compound	symmetry	system	functional	remark	result	experiment
BaPbSn₂O₆	P4/mmm, no. 123	pressure: 5 GPa	DFT (PBEsol)	-	cell volume per atom 13 Å³/atom	-
InGaAlN3	P3m1	-	DFT (PBE)	-	bulk modulus 155 GPa	-
HfZrC2	R-3m	+1.5% shear strain between [1-100] and [0001]	optB88-vdW	-	electronic DOS in a window of about ±0.2 eV centered on the Fermi energy 0.144 states/eV per atom; energy relative to the unstrained structure 1.656 meV/atom; stress in shear 2.756 GPa	-
SiCl₃	C2/m, no. 12	strained +6.75% in shear between [010] and [100]	rev-vdW-DF2	-	energy relative to the unstrained structure 2.615 meV/atom; stress in shear 0.438 GPa	-
WSeTe	-	two-dimensional structure, uniaxially strained by +1% along a shortest lattice vector, transverse dimensions unchanged	PET-MAD-S 1.6 (machine-learned potential)	-	energy relative to the unstrained structure 0.805 meV/atom; 2D uniaxial stress σ (positive in tension) 0.753 N/m	-
PbSi4C5	R3m	-	PBE+D3	doubtful: the gap is so narrow that the bands may be inverted	hole effective mass m_h* harmonically averaged over directions 0.631 mₑ	-
LaBiAl₂O₆	I4̄2m, no. 121	uniaxial [100] strain of +1.5%	DFT-LDA	doubtful	hole effective mass m_h* harmonically averaged over directions 1.690 mₑ	-
HfSnO₄	R3̄m, no. 166	-	r2SCAN meta-GGA	-	a-axis length 3.527 angstrom; unit cell dimension c 18.02 angstrom; crystal density 9.268 g cm⁻³; average distance from each atom to its closest neighbor 2.174 angstrom	-
GeSi7	P-4m2	-	r2SCAN meta-GGA	-	VRH shear modulus G 68.09 GPa; polycrystalline Young's modulus (Hill) 164.7 GPa; C11 194.1 GPa; C12 30.38 GPa; C13 59.54 GPa	-
Zn3S2Se	P3m1	-	DFT-LDA	without LO-TO splitting	highest phonon wavenumber at q = 0 (without LO–TO splitting) 350 cm-1	-
HfTiVN₃	C2, no. 5	-	DFT (PBE)	-	a-axis length 5.320 angstrom; b-axis length 9.177 angstrom; unit cell dimension c 3.061 angstrom; crystal density 8.674 g cm⁻³; average distance from each atom to its closest neighbor 2.126 angstrom	-
Cd₂ZnN₂	I4/mmm, no. 139	-	DFT (PBEsol)	-	crystal density 7.303 g cm⁻³; average distance from each atom to its closest neighbor 2.064 angstrom; a-axis length 3.377 angstrom; unit cell dimension c 12.69 angstrom; ⟨d_NN⟩ (Cd site, 5-fold coordination) 2.404 angstrom	-
cubic NaTaO3	Pm-3m	at 4 GPa	DFT (PBE)	doubtful	hole effective mass m_h* harmonically averaged over directions 1.529 mₑ	-
ordered Zr₀.₂₅Ti₀.₇₅O₂	Cm, no. 8	-	SevenNet-0+D3(BJ) (machine-learned potential)	-	cell volume per atom 12 Å³/atom	-
AsRuO₃	R3m, no. 160	(0001) in-plane biaxial strain of +1.6%	DFT-LDA	-	a-axis length 5.620 angstrom; unit cell dimension c 6.881 angstrom; crystal density 5.928 g cm⁻³; average distance from each atom to its closest neighbor 1.893 angstrom; shortest Ru–X distance (X in the first shell) 1.990 angstrom; first-shell Ru bond distance (max.) 2.038 angstrom	-
RuCo₄Si₁₀	C2/m, no. 12	pressure: 8 GPa	DFT (PBE)	-	a-axis length 11.98 angstrom; b-axis length 3.768 angstrom; unit cell dimension c 9.052 angstrom; crystal density 5.410 g cm⁻³; average distance from each atom to its closest neighbor 2.271 angstrom; shortest Si–X distance (X in the first shell) 2.236 angstrom	-
SnBiSbS₄	R3m, no. 160	-	rVV10	doubtful	hole effective mass m_h* harmonically averaged over directions 0.331 mₑ	-
Hg₂AsF	R3̄m, no. 166	pressure: 10 GPa	DFT (PBEsol)	-	cell volume per atom 16 Å³/atom	-
TiAlAs₂	P4̄m2, no. 115	-	BLYP	doubtful: it includes the strain energy of another functional's geometry	formation energy from the elements -0.5 eV per atom	-
MnPS₃	C2/m, no. 12	(001) in-plane biaxial strain of +1.6%	DFT (PBE)	-	net spin moment 0.0 Bohr magnetons per atom	-
ordered Zr₀.₅Ti₀.₅O₂	I4̄m2, no. 119	in the unit cell of HfZrO₄	HSE06 hybrid DFT	-	theoretical min. direct gap 3.781 eV	unstrained Zr0.5Ti0.5O2 (alloy, Pbcn): band gap = 3.65 eV (diffuse reflectance at room temperature)
Co₂CuAl	P6̄m2, no. 187	-	MACE-MPA-0 (machine-learned potential)	-	cell volume per atom 12 Å³/atom	-
ordered Mg₀.₄Zn₀.₆O	Imm2, no. 44	(001) in-plane biaxial strain of +0.5%	r2SCAN meta-GGA	-	hole effective mass m_h* harmonically averaged over directions 1.275 mₑ; energy relative to the unstrained structure 0.231 meV/atom; average of the two in-plane principal stresses (tension taken as positive) 0.508 GPa	-
PdRuSi₂	P2₁/m, no. 11	(001) in-plane biaxial strain of -1%	DFT (PBE)	-	a-axis length 5.588 angstrom; b-axis length 3.091 angstrom; unit cell dimension c 6.531 angstrom; crystal density 7.763 g cm⁻³; average distance from each atom to its closest neighbor 2.428 angstrom; shortest Si–X distance (X in the first shell) 2.407 angstrom	-